C5H3ClCuN2O2 (Pbcm): theory against experiment

### Volume
| source | value | notes |
|---|---|---|
| r2SCAN+rVV10 | 11.3 Å³/atom | calculated |
| measured | 11.73 Å³/atom | 298 K, diffraction |